According to PBEsol, V3Mo2 (space group R-3m) (-2.25% uniaxial strain along [0001]) has a cell volume per atom of 14 Å^3/atom.
At the r2SCAN level, Ag$_2$CaGeS$_4$ (space group I222) shows a wavenumber of the lowest-lying optical phonon at the Brillouin zone centre (negative if imaginary) of 51.85 1/cm.
According to HSE06+D3, TeSe2 (space group R-3m) (+1% uniaxial strain along [1-100]) has a computed E$_{gap}$ of 0.4 eV.
According to MACE-MPA-0 (machine-learned potential), Cd4Zn2SeS3Te2 (space group C2) (-3% biaxial strain in the (001) plane) has a wavenumber of the lowest-lying optical phonon at the Brillouin zone centre (negative if imaginary) of 29.77 1/cm.
At the B3PW91 level, CdCaO$_2$ (space group R$\bar{3}$m) shows a computed direct band gap of 4.112 eV. When Cd0.5Ca0.5O (alloy, Fm-3m) is measured, the optical gap is 2.83 eV.
According to PBEsol, Zr2CSi (space group Pmc21) has an average DOS within approximately ±0.2 eV of the Fermi level of 0.250 states/eV per atom, a G$_{Hill}$ of 91.60 GPa, a Hill-averaged Young's modulus of 235.2 GPa, a Hill-averaged Poisson ratio of 0.284, a longitudinal wave speed c$_L$ in a polycrystal of 6.859 km/s and a transverse sound velocity v$_t$ of the polycrystalline aggregate of 3.769 km/s.
According to r2SCAN, L11 PdPt (space group R$\bar{3}$m) has a cell volume per atom of 15 Å^3/atom.
At the r2SCAN level, Ca2Zn4AlGa3 (space group C222) shows a longitudinal wave speed c$_L$ in a polycrystal of 4.696 km/s, a transverse sound velocity v$_t$ of the polycrystalline aggregate of 2.642 km/s and a Debye temperature from elastic wave velocities of 329.4 K.
According to PBEsol, GaLuY$_2$N (space group P4/mmm) has a C33 of 218.0 GPa, a C44 of 68.76 GPa, a Drude plasma energy ħω_p averaged over directions of 3.325 eV, an unscreened plasma energy in the basal plane of 3.347 eV, an intraband plasma energy for polarisation parallel to the c axis of 3.279 eV and a mean ρ$_0$ × λ over crystal directions of 21.79 10⁻¹⁶ Ω m².
At the PBEsol level, BiLi$_2$SbTe$_4$ (space group P2/m) shows a transverse sound velocity v$_t$ of the polycrystalline aggregate of 1.824 km/s and a Debye temperature from elastic wave velocities of 198.6 K.
According to DD-r2SCANH, CaO2 (space group Pa-3) has a computed direct band gap of 7.354 eV.
At the PBEsol level, yttrium oxyselenide (space group P$\bar{3}$m1) ((0001) plane strained biaxially by +3.6%) shows a ΔE vs. the undeformed cell of 27.62 meV per atom and an average of the two in-plane principal stresses (tension taken as positive) of 6.903 GPa.
According to PBEsol, SbGaSO$_6$ (space group P312) has a compression modulus of 166 GPa.
According to TASK, Cd$_3$MgGe$_2$O$_8$ (space group R$\bar{3}$m) has a computed direct band gap of 2.577 eV.
According to r2SCAN, AgIrHfSc (space group F$\bar{4}$3m) has an electron-phonon coupling strength λ of 0.730 and a 300 K electron mean free path of 2.807 nm.
According to LDA, AgCa$_2$NaBr$_6$ (space group R3) has an E$_{form}$ of -1.9 eV/atom.